Calculated properties

DFT (PBE) run on gallium(III) nitride, freestanding sheet finished: calculated smallest direct gap = 2.503 eV
DFT (PBEsol) run on Sc5Al2N7 (R-3m) finished: calculated smallest direct gap = 1.230 eV
r2SCAN meta-GGA run on In2Ga2P3As (R3m) finished: calculated smallest direct gap = 0.646 eV
HSE06 hybrid DFT run on beta-InSe (P63/mmc) finished: calculated smallest direct gap = 1.213 eV [observed: band gap 1.34 eV (as the energy of the lowest free exciton, at 17 K, by optical absorption, on a single crystal)]
DFT-LDA run on Y2Ge2O5 (P-3m1) finished: calculated smallest direct gap = 0.881 eV
RPBE+U run on wurtzite zinc telluride finished: calculated smallest direct gap = 1.406 eV [observed: ZnTe (P63mc): band gap 2.3 eV (nanostructure, micro-photoluminescence of single nanowires at room temperature)]
HSE06@PBE run on GeBi2Te4, freestanding sheet, uniaxial strain of -0.5% in the sheet plane, transverse to the shortest primitive vector finished: calculated smallest direct gap = 0.998 eV
HSE06@PBE run on CsAlHf2S5O (Amm2) finished: calculated smallest direct gap = 2.387 eV
HSE03 run on Sr2ZnMoO6 (Fm-3m) finished: calculated smallest direct gap = 3.560 eV
GW (G0W0@LDA) run on 1T-SnSe2 (P-3m1) finished: calculated smallest direct gap = 1.233 eV [observed: smallest direct gap 1.62 eV (CdI2 type, single crystal, 300 K, forbidden direct transitions, optical absorption edge)]
DFT (PBE) run on Ba2TiSnO6 (P4/mmm), +2.4% uniaxial strain along [001] finished: calculated smallest direct gap = 1.877 eV
r2SCAN meta-GGA run on Li3CuB4C4 (P2/m), uniaxial strain ∥ [001]: +1.5% finished: calculated smallest direct gap = 0.479 eV
DFT (PBE) run on CaTiO2Se (P4/mmm) finished: calculated smallest direct gap = 1.128 eV
DFT (PBEsol) run on Li3Te4SbO12 (P1) finished: calculated smallest direct gap = 2.553 eV
HSE06@PBE run on Sr2ZnN2 (I4/mmm), +2% biaxial (001) strain at constant perpendicular cell length finished: calculated smallest direct gap = 1.751 eV
PBE0@PBE run on SrPbHf2O6 (Pmm2) finished: calculated smallest direct gap = 5.620 eV
GW (G0W0@PBE) run on tin(II) sulfide (P63mc) finished: calculated smallest direct gap = 0.933 eV [observed: SnS (orthorhombic puckered-layer (Pmcn), Pnma): smallest direct gap 1.28 eV (300 K, polarized reflection/transmission)]
GW (G0W0@PBE) run on SnGeSe2 (Pmn21), biaxially strained by -1.5% in the (010) plane finished: calculated smallest direct gap = 0.971 eV
HSE06@PBE run on alpha-caustic soda (Cmcm), uniaxial strain ∥ [010]: -4.5% finished: calculated smallest direct gap = 4.724 eV
HSE06 hybrid DFT run on manganese thiophosphate (C2/m), +2.4% biaxial (001) strain at constant perpendicular cell length finished: calculated smallest direct gap = 2.949 eV, maximum local spin moment = 4.471 μ_B [observed: unstrained MnPS3 (C2/m): ordered moment 4.43 μB (for Mn, by neutron diffraction); unstrained MnPS3 (monoclinic, C2/m): band gap 3.0 eV]
DFT (PBE) run on Sc5InN6 (C2/m) finished: calculated smallest direct gap = 0.958 eV
r2SCAN+D3(BJ) run on InAl3Sb2As2 (Amm2), on the lattice of GaAl3Sb2As2 finished: calculated smallest direct gap = 0.759 eV
PBE0@PBE run on W3MoO12 (P4), uniaxial strain ∥ [001]: +2% finished: calculated smallest direct gap = 3.051 eV
HSE06+D3(BJ) run on AuInI4 (C2/m), external pressure of 3 GPa finished: calculated smallest direct gap = 0.898 eV